Computed values

Q: What does DFT (LDA) give for CeRuPO [P4/nmm] (pressurized to 10 GPa)?
A: The total magnetic moment per atom is 0.08 μB per atom.
When CeRuPO (P4/nmm) is measured, the net moment is 0.107 μB/atom (the saturation moment along c, smaller than in the basal plane, at 2 K, by magnetisation measurements, on a single crystal).

Q: What does DFT (LDA) give for Sc2AlB3N6 [P3m1] (lattice fixed to that of Ga2AlB3N6)?
A: The DOS within ~0.4 eV of EF is 0.335 states/eV per atom.

Q: What does PET-OMat-S+D3(BJ) (machine-learned potential) give for WS2 [P6_3/mmc] (under uniaxial strain of -0.75% in the [1-100] direction)?
A: The V/N is 17.6 Å3/atom.
Experimentally, unstrained WS2 (P63/mmc) has a volume of 17.68 Å³/atom (diffraction).

Task: estimate the HSEsol result for ordered Sn0.125Si0.375Ge0.5 [P-43m].
Answer: calculated Eg (direct) 0.782 eV

Q: What does DFT-PBEsol give for VAlO3 [R-3]?
A: The DOS within ~0.2 eV of EF is 0.547 states/eV per atom, the near-EF spin polarization is 99.65 %, the max. atomic spin moment ms is 1.453 μB and the relative energy E_rel (reference: R32 structure) is -7.28 meV per atom.

Task: estimate the PBE+D3(BJ) result for wurtzite GaAs [P6_3mc] (under biaxial strain of +3% in the (0001) plane) (remark: without LO-TO splitting).
Answer: ω_max(Γ) 254 1/cm
Measurements on GaAs (P63mc) find a highest zone-centre phonon of 267 cm⁻¹ (nanostructure, Raman scattering at room temperature).

Task: estimate the DFT-PBE result for Ga4Al2N3P3 [Cm] (under biaxial strain of -4.5% in the (100) plane).
Answer: calculated VBM–CBM gap 0.00 eV

Q: What does HSE06+D3(BJ) give for TaNbO5 [Pm]?
A: The calculated Eg (direct) is 3.785 eV.

Task: estimate the SevenNet-l3i5 (machine-learned potential) result for Pt2Sb [P4/nmm].
Answer: elastic stiffness constant C11 139.2 GPa, elastic stiffness constant C12 124.9 GPa, elastic stiffness constant C13 132.7 GPa, elastic stiffness constant C33 230.2 GPa and elastic stiffness constant C44 -13.49 GPa

Task: estimate the PBE+D3(BJ) result for BeBrCl [Pbam] (under uniaxial strain of -1% in the [001] direction).
Answer: length of lattice vector a 5.394 Å, b 10.27 Å, c-axis length 5.284 Å, D_calc 2.822 g/cm3, nearest-neighbor distance averaged over all atoms 2.078 Å and shortest Br nearest-neighbour distance 2.184 Å

Task: estimate the PBE+D3 result for orthorhombic ZnGeN2 [Pna21] (-1% biaxial strain in the (001) plane).
Answer: hole eff. mass (directional harmonic avg.) 0.468 m_e, strain energy Es 2.761 meV per atom and mean in-plane normal stress in the tension-positive convention -3.841 GPa

Task: estimate the DFT-PBE result for NaCuAl2O4 [P-6m2].
Answer: ΔEf -2.13 eV atom⁻¹